Calculated properties

When Cs3Ba2SbBr4 (R-3m) is calculated with the RPA on the volume (on PBEsol's orbitals), the RPA equilibrium volume is 44.64 A^3/atom. When La2InCrO6 (P2_1/c) is calculated with GGA-PBE, the calculated minimum direct band gap is 1.42 eV. When BaRhSF (P4/nmm) is calculated with GGA-PBE, the ρ is 6.13 g cm⁻³, the crystal binding energy relative to isolated atoms is 4.87 eV per atom and the electronic DOS g(EF) is 0.75 per eV per atom. When FrKAu2Cl6 (P1) is calculated with HSEsol, the calculated bandgap is 2.06 eV. When Sr2InTaO6 (R-3) is calculated with r²SCAN, the calculated minimum direct band gap is 4.96 eV. Experimentally, Sr2InTaO6 (P21/c) has a band gap of 3.84 eV (powder, diffuse reflectance). When RbBePO4 (F-43m) is calculated with r²SCAN, the calculated bandgap is 5.83 eV. We ran r2SCAN+rVV10 on ThOSe (thorium oxyselenide) (P4/nmm) and found that its ρ is 9.52 g cm⁻³ and its crystal binding energy relative to isolated atoms is 7.27 eV per atom. As measured, it has a density of 9.49 g/cm³ (PbFCl type, X-ray density, X-ray diffraction). When CaZnSi (Pnma) is calculated with LAK, the net spin moment is 0.00 Bohr magnetons per atom.